Within r2SCAN+D4, 1T-zirconium disulphide is found to have an aa component of the lattice thermal conductivity tensor at 300 K (BTE with r2SCAN force constants) of 16.85 W/m-K, a κ_ph(300 K) parallel to b from the Peierls–Boltzmann equation at the r²SCAN level of 16.85 W/m-K, a κ_ph ∥ c (300 K, BTE, r2SCAN) of 2.57 W/m-K, a fractional four-phonon contribution to the inverse lifetime of heat-carrying phonons at 300 K from Boltzmann transport theory at the r2SCAN level of 7.7 %, a mean free path above which phonons carry half of the heat at 300 K (Boltzmann transport, r²SCAN) of 77.2 nm and an average lattice thermal conductivity κ_L at 300 K without isotope scattering (Boltzmann transport equation, r2SCAN) of 12.25 W/m-K. In experiments on it, the thermal conductivity is 2.22 W/(m K).
Within r2SCAN+rVV10, ZnBeSe2 (zinc beryllium selenide) (I-42d, #122) is found to have an aa component of the lattice thermal conductivity tensor at 300 K (BTE with r2SCAN force constants) of 18.70 W/m-K, a κ_ph(300 K) parallel to b from the Peierls–Boltzmann equation at the r²SCAN level of 18.70 W/m-K, a κ_ph ∥ c (300 K, BTE, r2SCAN) of 18.14 W/m-K, a mean free path above which phonons carry half of the heat at 300 K (Boltzmann transport, r²SCAN) of 175.1 nm, an average lattice thermal conductivity κ_L at 300 K without isotope scattering (Boltzmann transport equation, r2SCAN) of 19.91 W/m-K and a fractional four-phonon contribution to the inverse lifetime of heat-carrying phonons at 300 K from Boltzmann transport theory at the r2SCAN level of 8.6 %.
Within r2SCAN+rVV10, Bi2Te3 (R-3m) is found to have an aa component of the lattice thermal conductivity tensor at 300 K (BTE with r2SCAN force constants) of 2.20 W/m-K, a κ_ph(300 K) parallel to b from the Peierls–Boltzmann equation at the r²SCAN level of 2.20 W/m-K, a κ_ph ∥ c (300 K, BTE, r2SCAN) of 0.75 W/m-K, a mean free path above which phonons carry half of the heat at 300 K (Boltzmann transport, r²SCAN) of 23.5 nm, an average lattice thermal conductivity κ_L at 300 K without isotope scattering (Boltzmann transport equation, r2SCAN) of 1.72 W/m-K and a fractional four-phonon contribution to the inverse lifetime of heat-carrying phonons at 300 K from Boltzmann transport theory at the r2SCAN level of 8.8 %. Measurements on Bi2Te3 (R-3m) find a thermal conductivity of 1.37 W/(m K) (in the basal plane, 300 K, less the electrons' part, electronic and bipolar parts taken off compiled measurements) and a thermal conductivity of 1.01 W/(m K) (single crystal, along c, lattice part).
Within r2SCAN+rVV10, CdZnPb2As4 (cadmium zinc lead arsenide) (I-4, #82) (remark: without scattering by electrons; metallic, and in good metals electrons carry most of the heat; the lattice part leaves out scattering by electrons, so may be too high) is found to have an aa component of the lattice thermal conductivity tensor at 300 K (BTE with r2SCAN force constants) of 8.14 W/m-K, a κ_ph(300 K) parallel to b from the Peierls–Boltzmann equation at the r²SCAN level of 8.14 W/m-K, a κ_ph ∥ c (300 K, BTE, r2SCAN) of 7.39 W/m-K, an average lattice thermal conductivity κ_L at 300 K without isotope scattering (Boltzmann transport equation, r2SCAN) of 7.95 W/m-K and a lattice thermal conductivity along the most conductive direction at 300 K (BTE, r2SCAN) of 8.14 W/m-K.
Sr3(BO3)P (P63/mmc, #194) was studied in r2SCAN+rVV10, where its aa component of the lattice thermal conductivity tensor at 300 K (BTE with r2SCAN force constants) equals 3.48 W/m-K, its κ_ph(300 K) parallel to b from the Peierls–Boltzmann equation at the r²SCAN level equals 3.48 W/m-K, its κ_ph ∥ c (300 K, BTE, r2SCAN) equals 3.18 W/m-K, its mean free path above which phonons carry half of the heat at 300 K (Boltzmann transport, r²SCAN) equals 41.5 nm, its average lattice thermal conductivity κ_L at 300 K without isotope scattering (Boltzmann transport equation, r2SCAN) equals 3.42 W/m-K and its fractional four-phonon contribution to the inverse lifetime of heat-carrying phonons at 300 K from Boltzmann transport theory at the r2SCAN level equals 6.2 %.
Within r²SCAN, YHfCoAs2 (yttrium hafnium cobalt arsenide) (P63mc, #186) is found to have an aa component of the lattice thermal conductivity tensor at 300 K (BTE with r2SCAN force constants) of 9.16 W/m-K, a κ_ph(300 K) parallel to b from the Peierls–Boltzmann equation at the r²SCAN level of 9.16 W/m-K, a κ_ph ∥ c (300 K, BTE, r2SCAN) of 5.90 W/m-K, a mean free path above which phonons carry half of the heat at 300 K (Boltzmann transport, r²SCAN) of 31.8 nm, an average lattice thermal conductivity κ_L at 300 K without isotope scattering (Boltzmann transport equation, r2SCAN) of 8.11 W/m-K and a fractional four-phonon contribution to the inverse lifetime of heat-carrying phonons at 300 K from Boltzmann transport theory at the r2SCAN level of 3.1 %.
Zn2Ge2As3P (C2, #5) was studied in r²SCAN, where its aa component of the lattice thermal conductivity tensor at 300 K (BTE with r2SCAN force constants) equals 18.57 W/m-K, its κ_ph(300 K) parallel to b from the Peierls–Boltzmann equation at the r²SCAN level equals 19.67 W/m-K, its κ_ph ∥ c (300 K, BTE, r2SCAN) equals 18.89 W/m-K, its mean free path above which phonons carry half of the heat at 300 K (Boltzmann transport, r²SCAN) equals 220.3 nm, its average lattice thermal conductivity κ_L at 300 K without isotope scattering (Boltzmann transport equation, r2SCAN) equals 19.89 W/m-K and its fractional four-phonon contribution to the inverse lifetime of heat-carrying phonons at 300 K from Boltzmann transport theory at the r2SCAN level equals 8.0 %.
Ga2AlN3 (gallium aluminum nitride) (Imm2, #44) was studied in r²SCAN, where its aa component of the lattice thermal conductivity tensor at 300 K (BTE with r2SCAN force constants) equals 149.77 W/m-K, its κ_ph(300 K) parallel to b from the Peierls–Boltzmann equation at the r²SCAN level equals 114.24 W/m-K, its κ_ph ∥ c (300 K, BTE, r2SCAN) equals 116.93 W/m-K, its mean free path above which phonons carry half of the heat at 300 K (Boltzmann transport, r²SCAN) equals 376.2 nm, its average lattice thermal conductivity κ_L at 300 K without isotope scattering (Boltzmann transport equation, r2SCAN) equals 137.00 W/m-K and its fractional four-phonon contribution to the inverse lifetime of heat-carrying phonons at 300 K from Boltzmann transport theory at the r2SCAN level equals 2.5 %.
MgCdSi2P4 (I-4, #82) was studied in r2SCAN+rVV10, where its aa component of the lattice thermal conductivity tensor at 300 K (BTE with r2SCAN force constants) equals 14.10 W/m-K, its κ_ph(300 K) parallel to b from the Peierls–Boltzmann equation at the r²SCAN level equals 14.10 W/m-K, its κ_ph ∥ c (300 K, BTE, r2SCAN) equals 12.52 W/m-K, its mean free path above which phonons carry half of the heat at 300 K (Boltzmann transport, r²SCAN) equals 283.4 nm, its average lattice thermal conductivity κ_L at 300 K without isotope scattering (Boltzmann transport equation, r2SCAN) equals 13.95 W/m-K and its fractional four-phonon contribution to the inverse lifetime of heat-carrying phonons at 300 K from Boltzmann transport theory at the r2SCAN level equals 7.4 %.
Within r²SCAN, fergusonite LuNbO4 (C2/c) is found to have an aa component of the lattice thermal conductivity tensor at 300 K (BTE with r2SCAN force constants) of 5.39 W/m-K, a κ_ph(300 K) parallel to b from the Peierls–Boltzmann equation at the r²SCAN level of 4.03 W/m-K, a κ_ph ∥ c (300 K, BTE, r2SCAN) of 5.22 W/m-K, a mean free path above which phonons carry half of the heat at 300 K (Boltzmann transport, r²SCAN) of 19.3 nm, an average lattice thermal conductivity κ_L at 300 K without isotope scattering (Boltzmann transport equation, r2SCAN) of 4.92 W/m-K and a fractional four-phonon contribution to the inverse lifetime of heat-carrying phonons at 300 K from Boltzmann transport theory at the r2SCAN level of 7.5 %.
Within r2SCAN+rVV10, ordered Mg0.25Cd0.75Se (P-43m, #215) is found to have an aa component of the lattice thermal conductivity tensor at 300 K (BTE with r2SCAN force constants) of 4.73 W/m-K, a κ_ph(300 K) parallel to b from the Peierls–Boltzmann equation at the r²SCAN level of 4.73 W/m-K, a κ_ph ∥ c (300 K, BTE, r2SCAN) of 4.73 W/m-K, a mean free path above which phonons carry half of the heat at 300 K (Boltzmann transport, r²SCAN) of 100.6 nm, an average lattice thermal conductivity κ_L at 300 K without isotope scattering (Boltzmann transport equation, r2SCAN) of 4.80 W/m-K and a fractional four-phonon contribution to the inverse lifetime of heat-carrying phonons at 300 K from Boltzmann transport theory at the r2SCAN level of 26.0 %.
Within r²SCAN, barium niobium gallium silicate (Ba3Ga3NbSi2O14) (P321, #150) is found to have an aa component of the lattice thermal conductivity tensor at 300 K (BTE with r2SCAN force constants) of 2.34 W/m-K, a κ_ph(300 K) parallel to b from the Peierls–Boltzmann equation at the r²SCAN level of 2.34 W/m-K, a κ_ph ∥ c (300 K, BTE, r2SCAN) of 3.54 W/m-K, a mean free path above which phonons carry half of the heat at 300 K (Boltzmann transport, r²SCAN) of 36.4 nm, an average lattice thermal conductivity κ_L at 300 K without isotope scattering (Boltzmann transport equation, r2SCAN) of 2.76 W/m-K and a fractional four-phonon contribution to the inverse lifetime of heat-carrying phonons at 300 K from Boltzmann transport theory at the r2SCAN level of 9.3 %.
orthorhombic dicalcium silicide was studied in r²SCAN, where its aa component of the lattice thermal conductivity tensor at 300 K (BTE with r2SCAN force constants) equals 2.23 W/m-K, its κ_ph(300 K) parallel to b from the Peierls–Boltzmann equation at the r²SCAN level equals 2.54 W/m-K, its κ_ph ∥ c (300 K, BTE, r2SCAN) equals 2.50 W/m-K, its mean free path above which phonons carry half of the heat at 300 K (Boltzmann transport, r²SCAN) equals 12.9 nm, its average lattice thermal conductivity κ_L at 300 K without isotope scattering (Boltzmann transport equation, r2SCAN) equals 2.45 W/m-K and its fractional four-phonon contribution to the inverse lifetime of heat-carrying phonons at 300 K from Boltzmann transport theory at the r2SCAN level equals 7.1 %.
Within r2SCAN+rVV10, La3GaSe6 (Cmc21) is found to have an aa component of the lattice thermal conductivity tensor at 300 K (BTE with r2SCAN force constants) of 2.19 W/m-K, a κ_ph(300 K) parallel to b from the Peierls–Boltzmann equation at the r²SCAN level of 1.86 W/m-K, a κ_ph ∥ c (300 K, BTE, r2SCAN) of 2.35 W/m-K, a mean free path above which phonons carry half of the heat at 300 K (Boltzmann transport, r²SCAN) of 53.8 nm, an average lattice thermal conductivity κ_L at 300 K without isotope scattering (Boltzmann transport equation, r2SCAN) of 2.15 W/m-K and a fractional four-phonon contribution to the inverse lifetime of heat-carrying phonons at 300 K from Boltzmann transport theory at the r2SCAN level of 4.6 %.
Within r²SCAN, alpha-trisilicon tetranitride is found to have an aa component of the lattice thermal conductivity tensor at 300 K (BTE with r2SCAN force constants) of 139.73 W/m-K, a κ_ph(300 K) parallel to b from the Peierls–Boltzmann equation at the r²SCAN level of 139.73 W/m-K, a κ_ph ∥ c (300 K, BTE, r2SCAN) of 183.24 W/m-K, a mean free path above which phonons carry half of the heat at 300 K (Boltzmann transport, r²SCAN) of 665.1 nm, an average lattice thermal conductivity κ_L at 300 K without isotope scattering (Boltzmann transport equation, r2SCAN) of 158.21 W/m-K and a fractional four-phonon contribution to the inverse lifetime of heat-carrying phonons at 300 K from Boltzmann transport theory at the r2SCAN level of 1.4 %. Experiment gives it a thermal conductivity of 59 W/(m K) (300 K).
zirconium orthogermanate (ZrGeO4) (I41/a, #88) was studied in r²SCAN, where its aa component of the lattice thermal conductivity tensor at 300 K (BTE with r2SCAN force constants) equals 15.15 W/m-K, its κ_ph(300 K) parallel to b from the Peierls–Boltzmann equation at the r²SCAN level equals 15.15 W/m-K, its κ_ph ∥ c (300 K, BTE, r2SCAN) equals 9.53 W/m-K, its mean free path above which phonons carry half of the heat at 300 K (Boltzmann transport, r²SCAN) equals 33.7 nm, its average lattice thermal conductivity κ_L at 300 K without isotope scattering (Boltzmann transport equation, r2SCAN) equals 13.57 W/m-K and its fractional four-phonon contribution to the inverse lifetime of heat-carrying phonons at 300 K from Boltzmann transport theory at the r2SCAN level equals 1.9 %.
ordered Mg0.25Zn0.75Te (I-42m, #121) was studied in r²SCAN, where its aa component of the lattice thermal conductivity tensor at 300 K (BTE with r2SCAN force constants) equals 12.74 W/m-K, its κ_ph(300 K) parallel to b from the Peierls–Boltzmann equation at the r²SCAN level equals 12.74 W/m-K, its κ_ph ∥ c (300 K, BTE, r2SCAN) equals 12.01 W/m-K, its mean free path above which phonons carry half of the heat at 300 K (Boltzmann transport, r²SCAN) equals 405.0 nm, its average lattice thermal conductivity κ_L at 300 K without isotope scattering (Boltzmann transport equation, r2SCAN) equals 12.85 W/m-K and its fractional four-phonon contribution to the inverse lifetime of heat-carrying phonons at 300 K from Boltzmann transport theory at the r2SCAN level equals 19.0 %.
Within r²SCAN, CuInTeS (I212121) is found to have an aa component of the lattice thermal conductivity tensor at 300 K (BTE with r2SCAN force constants) of 5.76 W/m-K, a κ_ph(300 K) parallel to b from the Peierls–Boltzmann equation at the r²SCAN level of 5.45 W/m-K, a κ_ph ∥ c (300 K, BTE, r2SCAN) of 4.52 W/m-K, a mean free path above which phonons carry half of the heat at 300 K (Boltzmann transport, r²SCAN) of 94.1 nm, an average lattice thermal conductivity κ_L at 300 K without isotope scattering (Boltzmann transport equation, r2SCAN) of 5.30 W/m-K and a fractional four-phonon contribution to the inverse lifetime of heat-carrying phonons at 300 K from Boltzmann transport theory at the r2SCAN level of 19.6 %.
LiCaAlN2 (lithium calcium aluminum nitride) (P21/c, #14) was studied in r²SCAN, where its aa component of the lattice thermal conductivity tensor at 300 K (BTE with r2SCAN force constants) equals 9.27 W/m-K, its κ_ph(300 K) parallel to b from the Peierls–Boltzmann equation at the r²SCAN level equals 10.01 W/m-K, its κ_ph ∥ c (300 K, BTE, r2SCAN) equals 10.47 W/m-K, its mean free path above which phonons carry half of the heat at 300 K (Boltzmann transport, r²SCAN) equals 55.0 nm, its average lattice thermal conductivity κ_L at 300 K without isotope scattering (Boltzmann transport equation, r2SCAN) equals 10.05 W/m-K and its fractional four-phonon contribution to the inverse lifetime of heat-carrying phonons at 300 K from Boltzmann transport theory at the r2SCAN level equals 7.0 %.
Within r²SCAN, barium hypomanganate (Ba3Mn2O8) (R-3m, #166) (remark: without scattering by spins) is found to have an aa component of the lattice thermal conductivity tensor at 300 K (BTE with r2SCAN force constants) of 1.09 W/m-K, a κ_ph(300 K) parallel to b from the Peierls–Boltzmann equation at the r²SCAN level of 1.09 W/m-K, a κ_ph ∥ c (300 K, BTE, r2SCAN) of 1.36 W/m-K, an average lattice thermal conductivity κ_L at 300 K without isotope scattering (Boltzmann transport equation, r2SCAN) of 1.18 W/m-K and a lattice thermal conductivity along the most conductive direction at 300 K (BTE, r2SCAN) of 1.36 W/m-K.
MgMoN2 (P63/mmc) was studied in r²SCAN, where its aa component of the lattice thermal conductivity tensor at 300 K (BTE with r2SCAN force constants) equals 67.24 W/m-K, its κ_ph(300 K) parallel to b from the Peierls–Boltzmann equation at the r²SCAN level equals 67.24 W/m-K, its κ_ph ∥ c (300 K, BTE, r2SCAN) equals 30.48 W/m-K, its mean free path above which phonons carry half of the heat at 300 K (Boltzmann transport, r²SCAN) equals 84.3 nm, its average lattice thermal conductivity κ_L at 300 K without isotope scattering (Boltzmann transport equation, r2SCAN) equals 67.13 W/m-K and its fractional four-phonon contribution to the inverse lifetime of heat-carrying phonons at 300 K from Boltzmann transport theory at the r2SCAN level equals 1.7 %.
Within r2SCAN+D4, AsSe2 (C2, #5) is found to have an aa component of the lattice thermal conductivity tensor at 300 K (BTE with r2SCAN force constants) of 1.28 W/m-K, a κ_ph(300 K) parallel to b from the Peierls–Boltzmann equation at the r²SCAN level of 1.05 W/m-K, a κ_ph ∥ c (300 K, BTE, r2SCAN) of 0.58 W/m-K, a fractional four-phonon contribution to the inverse lifetime of heat-carrying phonons at 300 K from Boltzmann transport theory at the r2SCAN level of 17.2 %, a mean free path above which phonons carry half of the heat at 300 K (Boltzmann transport, r²SCAN) of 9.1 nm and an average lattice thermal conductivity κ_L at 300 K without isotope scattering (Boltzmann transport equation, r2SCAN) of 0.87 W/m-K.
stannite-type Cu2CdSiTe4 was studied in r²SCAN, where its aa component of the lattice thermal conductivity tensor at 300 K (BTE with r2SCAN force constants) equals 5.28 W/m-K, its κ_ph(300 K) parallel to b from the Peierls–Boltzmann equation at the r²SCAN level equals 5.28 W/m-K, its κ_ph ∥ c (300 K, BTE, r2SCAN) equals 4.12 W/m-K, its mean free path above which phonons carry half of the heat at 300 K (Boltzmann transport, r²SCAN) equals 114.2 nm, its average lattice thermal conductivity κ_L at 300 K without isotope scattering (Boltzmann transport equation, r2SCAN) equals 4.97 W/m-K and its fractional four-phonon contribution to the inverse lifetime of heat-carrying phonons at 300 K from Boltzmann transport theory at the r2SCAN level equals 17.0 %.
Within r²SCAN, delafossite AgScO2 (R-3m) is found to have an aa component of the lattice thermal conductivity tensor at 300 K (BTE with r2SCAN force constants) of 21.11 W/m-K, a κ_ph(300 K) parallel to b from the Peierls–Boltzmann equation at the r²SCAN level of 21.11 W/m-K, a κ_ph ∥ c (300 K, BTE, r2SCAN) of 29.36 W/m-K, a mean free path above which phonons carry half of the heat at 300 K (Boltzmann transport, r²SCAN) of 47.4 nm, an average lattice thermal conductivity κ_L at 300 K without isotope scattering (Boltzmann transport equation, r2SCAN) of 24.00 W/m-K and a fractional four-phonon contribution to the inverse lifetime of heat-carrying phonons at 300 K from Boltzmann transport theory at the r2SCAN level of 15.7 %.